Computed values

Compound & Space group & Theory & Volume [A^3/atom] & measured \\
\hline
Al5As5InP & Cm, No. 8 & WC & 23.7 & - \\
FePZr & Pnma, No. 62 & PBEsol & 13.5 & - \\
SnPt2S6 & C2/m & r2SCAN+D3(BJ) & 20.5 & - \\
AsClNbO5Rb & P4/nmm, No. 129 & r²SCAN & 19.3 & - \\
BaCaAl4O8 & Pm & SevenNet-0+D3(BJ) (machine-learned potential) & 11.4 & - \\
Ga6SSe2Y6 & C2/m, No. 12 & PBEsol & 21.1 & - \\
MoNiTi4 & P4/mmm, No. 123 & SOGGA & 14.8 & - \\
TeTi & Pnma, No. 62 & PET-MAD-S 1.6 (machine-learned potential) & 21.5 & TeTi (P63/mmc): volume 20.34 Å³/atom (diffraction) \\